First-principles data

Task: estimate the DFT (r2SCAN) result for Nd2Zr3N3 (P4/n).
Answer: formation enthalpy -1.38 eV per atom

Q: What does DFT (r2SCAN) give for VCrMn4Co6B6 (Amm2)?
A: The formation enthalpy is -0.37 eV per atom.

Q: What does DFT (r2SCAN) give for Mn2Co2Al4B (P4/mmm)?
A: The formation enthalpy is -0.28 eV per atom.

Q: What does DFT (r2SCAN) give for PdTaBO6 (P42/m)?
A: The formation enthalpy is -1.79 eV per atom.

Q: What does r2SCAN+rVV10 give for CoScVS4 (Cm)?
A: The formation enthalpy is -1.30 eV per atom.

Q: What does DFT (r2SCAN) give for Ra3SrSi2O8 (C2/c)?
A: The formation enthalpy is -3.18 eV per atom.

Task: estimate the DFT (r2SCAN) result for VPd2Cu (I4/mmm).
Answer: formation enthalpy -0.24 eV per atom

Q: What does r2SCAN+U give for V2O3 (divanadium trioxide) (Ibca)?
A: The formation enthalpy is -2.52 eV per atom.
When V2O3 (hexagonal, R-3c) is measured, the formation enthalpy is -2.5264 eV/atom (298 K).

Q: What does DFT (r2SCAN) give for CuSi3 (Cmmm)?
A: The formation enthalpy is 0.01 eV per atom.

Task: estimate the r2SCAN+U result for Ni2InAlO5 (Cm).
Answer: formation enthalpy -1.99 eV per atom

Task: estimate the DFT (r2SCAN) result for Ti8Si (Pca2_1).
Answer: formation enthalpy -0.19 eV per atom

Task: estimate the DFT (r2SCAN) result for AuInHfO5 (P1).
Answer: formation enthalpy -2.02 eV per atom

Task: estimate the DFT (r2SCAN) result for SiO2 (silicon(IV) oxide) (I-42d).
Answer: formation enthalpy -2.66 eV per atom
In the lab, SiO2 (P3221) shows a formation enthalpy of -910.6 kJ/mol (298.15 K, CODATA key value).

Q: What does r2SCAN+U give for Mn2TiWO6 (P1)?
A: The formation enthalpy is -2.38 eV per atom.

Task: estimate the DFT (r2SCAN) result for Ti4Mn2N (Fd-3m).
Answer: formation enthalpy -0.66 eV per atom

Q: What does DFT (r2SCAN) give for ScGa3O3 (C2/m)?
A: The formation enthalpy is -2.02 eV per atom.

Task: estimate the DFT (r2SCAN) result for MgNiAl5 (P2/m).
Answer: formation enthalpy -0.20 eV per atom

Q: What does r2SCAN+U give for Ti2NbO5 (P-1)?
A: The formation enthalpy is -3.04 eV per atom.

Task: estimate the DFT (r2SCAN) result for NiAs-type magnesium monosulfide.
Answer: formation enthalpy -1.65 eV per atom
In experiments on MgS (Fm-3m), the formation enthalpy is -346 kJ/mol (298.15 K).

Task: estimate the DFT (r2SCAN) result for Ni5CuSbSe2 (I-4m2).
Answer: formation enthalpy -0.15 eV per atom

Task: estimate the r2SCAN+rVV10 result for Ta2SbO7 (P1).
Answer: formation enthalpy -2.65 eV per atom

Q: What does r2SCAN+U+rVV10 give for CoSnNbO6 (P2_12_12)?
A: The formation enthalpy is -2.13 eV per atom.

Task: estimate the DFT (r2SCAN) result for Ti2TaB6 (P6/mmm).
Answer: formation enthalpy -1.01 eV per atom

Q: What does r2SCAN+rVV10 give for ZrSiSe4 (P63/mmc)?
A: The formation enthalpy is -0.85 eV per atom.

Q: What does r2SCAN+U give for LaMnThOsO7 (Imm2)?
A: The formation enthalpy is -2.77 eV per atom.

Q: What does r2SCAN+rVV10 give for Bi2NbO5 (P2)?
A: The formation enthalpy is -1.93 eV per atom.

Task: estimate the DFT (r2SCAN) result for Cu2PtSi (P2_1/m).
Answer: formation enthalpy -0.33 eV per atom

Q: What does r2SCAN+rVV10 give for NiIn2Te4 (R-3m)?
A: The formation enthalpy is -0.31 eV per atom.

Q: What does DFT (r2SCAN) give for MoNi2Si2 (P2_1/c)?
A: The formation enthalpy is -0.47 eV per atom.

Task: estimate the DFT (r2SCAN) result for Mn2ZnGaGe2 (P4mm).
Answer: formation enthalpy -0.10 eV per atom

Q: What does DFT (r2SCAN) give for Li10Rh2H7 (P3m1)?
A: The formation enthalpy is -0.36 eV per atom.

Q: What does DFT (r2SCAN) give for Ca3N2 (I4/m)?
A: The formation enthalpy is -0.79 eV per atom.
As measured, Ca3N2 (Ia-3) has a formation enthalpy of -103.2 kcal/mol, or -0.895 eV/atom.